Benchmark for C5H8N4O4 (Cc)

Volume: calculated: optB88-vdW 9.073 Å³/atom; SevenNet-0+D3(BJ) (machine-learned potential) 9.03 Å³/atom; r²SCAN+D3(BJ) 9.016 Å³/atom; rVV10 9.136 Å³/atom; HSE06+D3(BJ) 9.271 Å³/atom; r²SCAN+rVV10 8.93 Å³/atom | experiment: 9.37 Å³/atom (100 K, diffraction); 9.56 Å³/atom (293 K, diffraction)